Calculated properties

Cd2SnPb2Te5 [R3m]; GGA-PBEsol; volume 30 Å³ per atom
MgTiIrAl [F-43m]; N12; volume 15 Å³ per atom
Ru6Ti5 [Immm], +1% equibiaxial strain in (100); r²SCAN; volume 15 Å³ per atom
Y6Ag4AlGa [C2/m]; r²SCAN; volume 24 Å³ per atom
VO2 [P21/c]; GGA-PBEsol; volume 9 Å³ per atom; vs measured: volume = 9.84 Å³/atom (diffraction)
cubic Laves phase Ni2Sc, under 2.5 GPa pressure; PET-MAD-S 1.6 (machine-learned potential); volume 13 Å³ per atom; vs measured: Ni2Sc (Fd-3m) at ambient pressure: volume = 13.72 Å³/atom (diffraction)
ordered Ge1.5Si1.5C [Pmm2]; GFN1-xTB (tight binding); volume 17 Å³ per atom
BeTe [F-43m], +1.2% uniaxial strain along [110]; r²SCAN; volume 23 Å³ per atom
GeCl3F3Si [C2/m], under 4 GPa pressure; r2SCAN+D3(BJ); volume 19 Å³ per atom
ordered TaZrS3Te0.5Se0.5 [Cm]; HSE06; volume 25 Å³ per atom
In5GaP3Sb3 [P3m1], +2.4% uniaxial strain along [0001]; r²SCAN; volume 30 Å³ per atom
BiLiOSe [P4/nmm]; r²SCAN; volume 18 Å³ per atom
Cd2PbSe2Te [P3m1]; MACE-MPA-0 (machine-learned potential); volume 27 Å³ per atom
ordered CdS0.25Se0.5Te0.25 [I-42m]; PET-MAD-S 1.6 (machine-learned potential); volume 29 Å³ per atom
C2H8ClNOGe [P-1], under 4.5 GPa pressure; r2SCAN+D3(BJ); volume 9 Å³ per atom
CaAu2Se2 [P-3m1]; GGA-PBEsol; volume 24 Å³ per atom
K2InBr4Cl [I4mm]; GGA-PBEsol; volume 35 Å³ per atom
Ir5TaV4 [P4/mmm]; r²SCAN; volume 14 Å³ per atom
Al2AsBi [I-42d]; r²SCAN; volume 27 Å³ per atom
Sc4C3 [I-43d], +1% equibiaxial strain in (001); GGA-PBEsol; volume 13 Å³ per atom
BiSnAu [P-43m]; PET-OMat-S (machine-learned potential); volume 28 Å³ per atom
La3Au3Bi4 [I-43d], at 2 GPa; PET-OMat-S (machine-learned potential); volume 28 Å³ per atom
AlAuSe2 [I-42d]; r²SCAN; volume 24 Å³ per atom
RuNiW [Cmmm]; SG4; volume 13 Å³ per atom
AuYTe2 [R-3m]; r²SCAN; volume 29 Å³ per atom
Al6RhIrW4 [P-3m1]; PET-OMAD-S (machine-learned potential); volume 14 Å³ per atom
PbIn3Ru2 [Pmna]; MACE-MPA-0 (machine-learned potential); volume 22 Å³ per atom
Hf5In2N3 [R-3m]; HSE06; volume 16 Å³ per atom
C9H11NO3 [P1]; HSE06+D3; volume 9 Å³ per atom; vs measured: volume = 9.32 Å³/atom (173 K, diffraction)
TiAl2BaO6 [R-3]; vdW-DF2; volume 15 Å³ per atom
TiRh [P4/mmm], +2% biaxial strain in the (001) plane; CHGNet 0.3.0 (machine-learned potential); volume 15 Å³ per atom; vs measured: unstrained TiRh (P4/mmm): volume = 14.60 Å³/atom (diffraction)
niobium disulfide (NbS2) [R-3m], -1.2% equibiaxial strain in (0001); GFN1-xTB (tight binding); volume 16 Å³ per atom